Simulation summary

Crystal, Symmetry, System, Method, Remark, Result, experiment
Fr3KBr4, Cmmm, -, PET-MAD-S 1.6 (machine-learned potential), doubtful: it relaxed to a cell whose proportions differ from the given one's by over 8%, mean atomic volume 47.7 A^3/atom, -
BaAg2GeSSe3, Cm, -, MVS, -, calculated minimum vertical band gap 1.373 eV, -
Cs2LiCrH6, P-3m1, -, DFT (PBEsol), -, aggregate compressional wave velocity V_P 3.007 km/s; aggregate shear-wave velocity V_S 1.719 km/s; θ_D^el 224.4 K, -
LaTi7O12, Im-3, -, DFT (PBEsol), -, formation energy -2.92 eV per atom, -
CaAl2ZrO6, R32, -, DFT (PBEsol), -, orientationally averaged effective hole mass (harmonic average) 0.979 m0, -
LiRuPb2O6, R3, -, MACE-MPA-0 (machine-learned potential), doubtful: it relaxed to a cell whose proportions differ from the given one's by over 8%; without LO-TO splitting, highest Γ-point phonon frequency 541 cm^-1, -
PdAlSn, P4mm, external pressure of 4 GPa, vdW-DF-cx, -, DOS within ~0.2 eV of E_F 0.382 states/eV per atom, -
Zr2Ta3NbN2, P4mm, -1.6% biaxial strain in the (001) plane, PBEsol+SOC, -, DOS within ~0.2 eV of E_F 0.652 states/eV per atom, -
AgSO4, I-4, -, PBEsol+D3, doubtful: it includes the strain energy of another functional's geometry, formation energy -0.97 eV per atom, -
ordered Zr0.75Hf0.25Se0.5Te1.5, P2/m, -, r2SCAN+rVV10, -, shortest Te–neighbor distance in the first coordination shell 2.870 Å; distance from Te to its farthest first-shell neighbor 2.926 Å, -
CdCo3V4O12, Im-3, -, r2SCAN meta-GGA, -, formation energy -2.04 eV per atom, -
HfSnSe2Te2, P3m1, at 1.5 GPa, r2SCAN+D3(BJ), -, DOS within ~0.4 eV of E_F 0.208 states/eV per atom, -
Li2HgSnS2Te2, C2, -, r2SCAN meta-GGA, doubtful, orientationally averaged effective hole mass (harmonic average) 0.378 m0, -
CrRh3, Pmmn, -, TM, -, calculated electronic band gap 0.00 eV, -
Al3Ga3S6TeSe2, Cm, +3% isotropic strain within the (001) plane, r2SCANh, -, calculated electronic band gap 1.57 eV, -
Hf2MnFe3, R-3m, -, r2SCAN meta-GGA, -, length of lattice vector a 4.943 Å; lattice parameter c 12.38 Å; calculated density 11.02 g cm⁻³; mean distance to the closest neighbouring atom 2.621 Å, -
H-type La2Si2O7, P-1, -, r2SCAN meta-GGA, -, length of lattice vector a 6.820 Å; b-axis lattice constant 6.875 Å; lattice parameter c 12.52 Å; calculated density 5.090 g cm⁻³; mean distance to the closest neighbouring atom 1.765 Å; shortest Si–neighbor distance in the first coordination shell 1.599 Å, "a = 6.811, b = 6.866, c = 12.502 Å (single crystal, single-crystal diffraction, on the paper's own axes); La2Si2O7 (type G (pseudo-orthorhombic, P21/n), P21/c): density 4.71 g/cm³ (powder, X-ray density)"
As2S2Te, I4/mmm, -, r2SCAN meta-GGA, -, calculated density 5.117 g cm⁻³; mean distance to the closest neighbouring atom 2.698 Å; length of lattice vector a 4.355 Å; lattice parameter c 11.69 Å; average nearest-neighbor distance at the 4-coordinate As site 2.492 Å, -
H8Fe3P2O12, P21/c, -, r2SCAN meta-GGA, -, magnetic moment per atom 0.48 μB per atom, -
ordered Cs1.5K0.5AgAs, Pm, at the lattice parameters of Cs3KAg2P2, DFT (PBEsol), doubtful, electron effective mass m* 0.33 m0, -
V3PdCu, I4mm, -, MS1, doubtful: it includes the strain energy of another functional's geometry, formation energy -0.15 eV per atom, -
ZrIrCuAl, F-43m, -, DFT (PBEsol), -, calculated electronic band gap 0.00 eV, -
TaTiPtAl3, P63mc, -, HSE06 hybrid DFT, -, DOS within ~0.4 eV of E_F 0.505 states/eV per atom, -
Cu2Se, P-3m1, -, optPBE-vdW, -, DOS within ~0.2 eV of E_F 0.488 states/eV per atom; second-order elastic constant C11 114.7 GPa; second-order elastic constant C12 66.66 GPa; second-order elastic constant C13 59.66 GPa; second-order elastic constant C33 85.66 GPa; second-order elastic constant C44 8.00 GPa, -
SnMoS2Se2, C2/m, -, HSE06 hybrid DFT, doubtful: it includes the strain energy of another functional's geometry, formation energy -0.32 eV per atom, -
PtAu2AgIn2, R3m, external pressure of 6 GPa, WC, -, DOS within ~0.2 eV of E_F 0.374 states/eV per atom, -
Cr3As2O8, P-1, -, DFT (PBEsol), not the ground state, magnetic moment per atom 0.92 μB per atom, -
ordered In0.4Ga0.6N, R3m, "ε_[11-20] = -0.5%, uniaxial", GFN1-xTB (tight binding), -, mean atomic volume 14.4 A^3/atom, -
Mn3Si, Pm-3n, -, OFR2, doubtful, formation energy -0.23 eV per atom, Mn3Si (Fm-3m): formation enthalpy -136.8 kJ/mol
ordered Cd0.25Zn0.75Se0.75Te0.25, R3m, -, HSE06 hybrid DFT, -, mean atomic volume 26.0 A^3/atom, -
Co2Mn3, C2/m, -, PBEsol+DMFT, not the ground state, largest local d moment surviving at long times in the paramagnet 0.787 μB; largest instantaneous d-electron local moment 2.200 μB; quasiparticle mass enhancement 1.837, -
body-centered cubic Ag, -, "ε_[001] = +1.2%, uniaxial", r2SCAN+D3(BJ), -, mean atomic volume 16.9 A^3/atom, "unstrained Ag (Fm-3m): volume 17.05 Å³/atom (293 K, diffraction)"